First-principles data

| Formula | Symmetry | System | Functional | Result | experiment |
|---|---|---|---|---|---|
| orthorhombic LaCoInGa | Cmmm | - | vdW-DF | density of states within about 0.2 eV of the Fermi energy 0.991 states/eV per atom | - |
| orthorhombic Fe3B (triiron boride) | Cmcm | - | GGA-PBEsol | cell volume per atom 9.3 Å^3/atom | - |
| orthorhombic AlBN2 | Pmc2_1 | under uniaxial strain of +3% in the [100] direction | GGA-PBEsol | static dielectric constant 12.4 | - |
| tetragonal Sr2SO | P4/mmm | - | GGA-PBEsol | ρ_calc 4.159 g cm⁻³; average nearest-neighbor distance 2.813 Å; a 3.978 Å; lattice constant c 5.634 Å; mean bond length between the Sr site and its 6 nearest neighbours 2.814 Å | - |
| rhombohedral ScBN2 | R-3m | - | SevenNet-0 (machine-learned potential) | lowest ω_opt(Γ) (< 0 if imaginary) -753.7 cm-1 | - |
| B3 aluminum phosphide | - | under uniaxial strain of -3% in the [110] direction | GGA-PBEsol | ρ_calc 2.389 g cm⁻³; average nearest-neighbor distance 2.349 Å; shortest bond length from Al to its first coordination sphere 2.349 Å; longest Al–neighbour distance in the first coordination sphere 2.365 Å; average lateral strain 0.771 % | unstrained AlP (cubic, F-43m): density 2.4 g/cm³ (300 K) |
| gamma′-AlNi3 | Pm-3m | on the lattice of MnNi3 | r²SCAN+rVV10 | density of states within about 0.2 eV of the Fermi energy 0.568 states/eV per atom; spin polarization P close to the Fermi level -62.21 %; maximum local spin moment 0.325 μ_B | unstrained AlNi3 (cubic Cu3Au type (L1_2), Pm-3m): ordered moment 0.075 μB (for Ni, magnetisation) |
| hexagonal SbVS4 | P-6m2 | - | rVV10 | B_0 40 GPa | - |
| orthorhombic KYOS | Pmm2 | - | r²SCAN | calculated minimum direct energy gap 2.048 eV | - |
| orthorhombic Si2N2O (disilicon dinitride oxide) | Cmc2_1 | (001) in-plane biaxial strain of -0.5% | PBE0@PBE | calculated minimum direct energy gap 7.215 eV | - |
| trigonal Pb3S2Te | P-3m1 | - | DFT-LDA | cell volume per atom 26.8 Å^3/atom | - |
| SnGe3S4 | Pm | - | rev-vdW-DF2 | cell volume per atom 21.8 Å^3/atom | - |